MgHfPd2Sb2 [I-42d] by r²SCAN => mean Bader charge (Mg) 1.63 e, mean Bader charge (Hf) 1.75 e, mean Bader charge (Pd) -1.24 e, mean Bader charge (Sb) -0.45 e
Y3Zr3NiTe2 (yttrium zirconium nickel telluride) [P-62m, #189] by r²SCAN => nearest neighbours (Zr–Ni) 2.66 Å, nearest neighbours (Y–Te) 3.14 Å
Pd-Zn compound Pd5Zn2 [C2/c, #15] by r²SCAN => mean interband ε2 from 800 to 2500 nm 47
CaSbTe2 [P4/mmm, #123] by r2SCAN+rVV10 => interband ε2 (3 eV) 3.4, interband ε2 (5 eV) 8.3
C12H10CuIN4 [P-1] by r2SCAN+rVV10 => mean Bader charge (Cu) 0.59 e, mean Bader charge (C) 0.36 e, mean Bader charge (N) -1.34 e, mean Bader charge (H) 0.11 e, mean Bader charge (I) -0.66 e
RhPt [R-3m] by r²SCAN => permittivity at 633 nm (ε1) -34, permittivity at 633 nm (ε2) 25
technetium dioxide (TcO2) [P21/c, #14] by r²SCAN => electron mass (along c) 1.6 m_e, electron mass (along b) 2.0 m_e, electron mass (normal to the bc plane) 8.2 m_e
Ca-Mg-Au-Al compound CaMgAuAl [C2/m, #12] by r²SCAN => states at the Fermi level per eV per atom of its element (Ca 3d) 0.42, states at the Fermi level per eV per atom of its element (Au 5d) 0.056, states at the Fermi level per eV per atom of its element (Al 3p) 0.47
U2Co21B6 (uranium cobalt boride) [Fm-3m, #225] by r²SCAN => volume 10 Å³ per atom [expt.: volume 10.19 Å³/atom (diffraction)]
Pd8GeSb2 [C2/m, #12] by r²SCAN => volume 16 Å³ per atom
Ba5Eu8Zn4O21 [I4/m] by r²SCAN => mean Bader basin volume (Ba) 23.6 Å³, mean Bader basin volume (Eu) 14.7 Å³, mean Bader basin volume (Zn) 9.6 Å³, mean Bader basin volume (O) 13.8 Å³
Mg-Ni-Cu compound MgNi14Cu [Amm2, #38] by r²SCAN => field gradient Vzz (Mg) 0.36 ×10²¹ V/m², field gradient's asymmetry (Mg) 0.21, quadrupole coupling size (Mg) 1.72 MHz, highest NQR line (Mg) 0.511 MHz, field gradient Vzz (Cu) 3.77 ×10²¹ V/m², field gradient's asymmetry (Cu) 0.21